Simulation summary

formula & symmetry & method & theoretical band gap E$_g$ [eV] & experiment \\
\hline
orthorhombic MgGeN$_2$ & Pna2$_1$ & HSE06 & 4.18 & MgGeN2 (Pna21): band gap = 4.28 eV (film, optical transmittance) \\